crystal	space group	case	theory	result	experiment
monoclinic Y₃ScHfZrO₁₀	Cm, monoclinic	-	DFT (r2SCAN)	electron effective mass 0.60 electron masses	-
TaMoW2CN3	P3m1	-	DFT (r2SCAN)	density of states within about 0.4 eV of the Fermi level 0.289 states/eV per atom; energy of mixing from TaMo3CN3 and TaW3CN3 in the P3m1 structure -40.54 meV/atom	-
rhombohedral Cd₂Zn₃S₅	R3m, rhombohedral	-	MACE-MPA-0 (machine-learned potential)	volume 22.5 Å³ per atom	-
Hf2CO	R-3m	(10-10) surface, 4.7 Å film	DFT (PBEsol)	mean distance to the nearest neighbour 2.116 Å; distance between the film's outermost nuclei 4.410 Å; shortest distance between two atoms 1.976 Å	-
layered Li2MnO3	C2/m	-	DFT (r2SCAN)	largest spin moment on one atom 2.744 μB	ordered moment 2.345 μB (for Mn, 6 K, neutron powder diffraction)
(11-20) rhombohedral NaBiTe₂ surface	R3m, rhombohedral	10.5 Å slab	DFT (PBEsol)	ionization energy 4.97 eV	-
(010) orthorhombic PtNiSi₂ surface	Pmc2₁, orthorhombic	11.6 Å slab	DFT (r2SCAN)	surface energy 2.19 J/m²	-
(010) monoclinic PtNiGe₂ surface	P2₁/m, monoclinic	5.4 Å slab	DFT (PBE)	density of states within about 0.2 eV of the Fermi level 0.539 states/eV per atom	-